Calculated properties

When SiO2 (P42/mnm) is measured, the optical gap is 8.75 eV (single crystal, 290 K, optical absorption threshold). When SiO2 (amorphous, fused quartz) is measured, the density is 2200 kg/m³ (298 K).
Task: estimate the r2SCAN0 result for silica (SiO2) (Ia-3, cubic).
Answer: calculated smallest direct gap 9.11 eV, mass per unit volume 2.67 g/cm^3 and decomposition energy (negative if stable) 22 meV/atom

Task: estimate the r2SCAN+rVV10 result for ScSbN (I4/mmm, tetragonal).
Answer: E_form -1.22 eV/atom

Task: estimate the r2SCAN result for W7Ge3 (P21/m, monoclinic).
Answer: E_form 0.09 eV/atom

Task: estimate the r2SCAN result for Sc2TiS4 (Fd-3m, cubic).
Answer: calculated electronic band gap 0.42 eV

Q: What does r2SCAN give for ScTiPt2 (P-1, triclinic)?
A: The E_form is -1.17 eV/atom.

Q: What does r2SCAN+rVV10 give for Co3In3P4 (P21/m) (remark: the magnetic order is undecided)?
A: The maximum atomic magnetic moment μ_max is 0.27 μ_B, the Js is 0.03 T, the magnitude of the spin polarization at the Fermi level is 14 % and the energy of the lowest non-ferromagnetic order relative to the ferromagnetic state is 0.0 meV per magnetic atom.

Q: What does HSE06 with spin-orbit coupling give for Ba2Ag2PbBi2Te4 (P-3m1, trigonal)?
A: The ΔEg (smallest vertical gap minus band gap, HSE06 with SOC) is 0.12 eV, the HSE06 band gap reduction due to spin-orbit coupling is -0.36 eV and the HSE06 gap w/o SOC is 0.00 eV.

Q: What does r2SCAN give for Hf2V5Ni3 (P4/mmm)?
A: The calculated electronic band gap is 0.00 eV.

Task: estimate the r2SCAN result for Mo4Ni3Si5 (Amm2, orthorhombic).
Answer: mass per unit volume 7.87 g/cm^3, decomposition energy (negative if stable) 106 meV/atom, cohesive energy 5.38 eV/atom and density of states at the Fermi level 0.46 per eV per atom

Q: What does r2SCAN give for CaTiVCoCu (Cmcm, orthorhombic) (remark: the magnetic order is undecided)?
A: The maximum atomic magnetic moment μ_max is 1.33 μ_B, the Js is 0.21 T, the magnitude of the spin polarization at the Fermi level is 30 % and the energy of the lowest non-ferromagnetic order relative to the ferromagnetic state is 3 meV per magnetic atom.

Q: What does PBEsol give for Ti2FeAl (Fm-3m, cubic)?
A: The modulus of rigidity is 39.2 GPa and the elastic modulus (E) is 108 GPa.

Q: What does r2SCAN give for Cs2MgGe4 (Cmcm, orthorhombic)?
A: The magnetization M is 0.00 μ_B/atom.

Task: estimate the r2SCAN result for ordered AlTa0.25Nb0.75O4 (P2, monoclinic).
Answer: bulk modulus 254 GPa

Q: What does r2SCAN+rVV10 give for MgMn2Rh2P4 (P21/m, monoclinic)?
A: The E_form is -0.64 eV/atom.

Q: What does r2SCAN+U+rVV10 give for VWO5 (P4/n, tetragonal)?
A: The calculated smallest direct gap is 2.14 eV.

Task: estimate the r2SCAN result for ScRhB (P-62m, hexagonal).
Answer: bulk modulus 184 GPa

Task: estimate the r2SCAN result for a (001) slab of TaMn2Fe6 (Imm2, orthorhombic).
Answer: surface formation energy 2.46 J/m²

Q: What does r2SCAN+rVV10 give for CuCoIn2Se5 (P1, triclinic)?
A: The decomposition energy (negative if stable) is 72 meV/atom, the cohesive energy is 3.56 eV/atom and the density of states at the Fermi level is 0.23 per eV per atom.

Q: What does r2SCAN+U give for AuHfTiO5 (P21/c, monoclinic)?
A: The V/N is 12.8 Å3/atom.

Q: What does r2SCAN give for NaZnAl2N3 (Pnnm, orthorhombic)?
A: The magnetization M is 0.00 μ_B/atom.

Task: estimate the r2SCAN result for La3Th3PaO13 (R-3).
Answer: calculated electronic band gap 3.67 eV

Task: estimate the HSEsol result for Na4HgS3 (Amm2, orthorhombic).
Answer: calculated electronic band gap 3.35 eV

Q: What does r2SCAN+rVV10 give for Bi2PdHfSe6 (P21/c, monoclinic)?
A: The E_form is -0.68 eV/atom.

Q: What does r2SCAN+rVV10 give for Cu4CrSe5 (P-3m1, trigonal)?
A: The V/N is 19.3 Å3/atom.

Q: What does r2SCAN give for SrCd2O3 (Immm, orthorhombic)?
A: The E_form is -1.82 eV/atom.

Task: estimate the r2SCAN result for CaTi5Ag (P21/m).
Answer: V/N 19.6 Å3/atom

Q: What does r2SCAN+rVV10 give for BiRuO5 (P-1, triclinic)?
A: The magnetization M is 0.00 μ_B/atom.

Q: What does r2SCAN give for Cu2PtGe (P4/mmm, tetragonal) (spin polarization neglected)?
A: The V/N is 13.4 Å3/atom.

Task: estimate the r2SCAN result for BaHfWO6 (Pc, monoclinic).
Answer: V/N 15.8 Å3/atom

Task: estimate the r2SCAN result for Fe7Pt4Ga (Pmmm).
Answer: bulk modulus 197 GPa

Q: What does r2SCAN+rVV10 give for AlZr2Se6 (P1)?
A: The mass per unit volume is 4.82 g/cm^3, the decomposition energy (negative if stable) is 55 meV/atom, the cohesive energy is 4.83 eV/atom and the density of states at the Fermi level is 0.11 per eV per atom.

Q: What does r2SCAN give for Rb2TlInO4 (I-4, tetragonal)?
A: The magnetization M is 0.00 μ_B/atom.